First-principles data

AgAuRu2Se5 [No. 29], non-spin-polarized by r2SCAN+rVV10 → volume 18.6 Å³/atom
vanadium(II) fluoride (VF2) [No. 164] by r2SCAN+rVV10 → volume 12.0 Å³/atom [experimental value: VF2 (P42/mnm): volume = 12.44 Å³/atom (diffraction)]
Ni2Cr3Te6 [P-31m] by r2SCANh → volume 22.9 Å³/atom
Cu2VO5 [No. 2] by DFT-r2SCAN → volume 11.0 Å³/atom